Computed values

Mg2CdSe2Te (space group Cmc21), -1% uniaxial strain along [100]
functional: TASK
calculated band gap: 3.7 eV

montroydite (HgO), biaxial ε_∥ = -2%, (001) plane
functional: HISS
calculated band gap: 3.2 eV
observed: unstrained HgO (montroydite, Pnma): band gap = 1.9 eV

Ge2SeS2 (space group Cc)
functional: DFT-PBEsol
calculated band gap: 1.4 eV

CaSn2As (space group P4/mmm)
functional: PBEsol+D3(BJ)
remark: doubtful
mean Fermi velocity: 7.848 10⁵ m/s

SrCuP (space group P6_3/mmc)
functional: PET-MAD-S 1.6 (machine-learned potential)
lowest optical phonon at the zone centre (negative if imaginary): 98.66 cm⁻¹

TaTiRu3 (space group Cmcm)
functional: DFT-PBEsol
bulk modulus: 253 GPa

Zr3Ta2Al (space group Cmmm)
functional: DFT-r2SCAN
density of states within about 0.4 eV of the Fermi level: 1.029 states/eV per atom
highest zone-centre vibration of the computed cell: 306.8 cm⁻¹

Cu2ZnGeTe4 (space group I-42m)
functional: rev-vdW-DF2
energy of formation: -0.2 eV per atom

Sr2PbSnO (space group P4/mmm)
functional: DFT-HSE06
calculated band gap: 0.0 eV

Pb2Zn3Se3Te2 (space group R3m), lattice parameters set to Cd2Zn3Se3Te2 values
functional: MACE-MPA-0+D3(BJ) (machine-learned potential)
lowest optical phonon at the zone centre (negative if imaginary): -35.20 cm⁻¹

Hf2SnSiO8 (space group Cmm2)
functional: WC
hole mass (harmonic mean over directions): 1.991 m_e

CaV2Ga4 (space group I4/mmm)
functional: r²SCAN+rVV10
energy of formation: -0.4 eV per atom

white tin (Sn), [110] axis strained uniaxially by -1.5%
functional: DFT-HSE06
calculated band gap: 0.0 eV
observed: unstrained Sn (I41/amd): band gap = 0 eV (a metal, no gap)

BaAu3Si (space group Pm-3m)
functional: AM05
energy of formation: -0.4 eV per atom

Mo3S4Se2 (space group P3m1)
functional: MS-PBEl
density of states within about 0.2 eV of the Fermi level: 0.417 states/eV per atom

Zr4In (space group I4/m)
functional: r²SCAN+SOC
volume: 23 Å³ per atom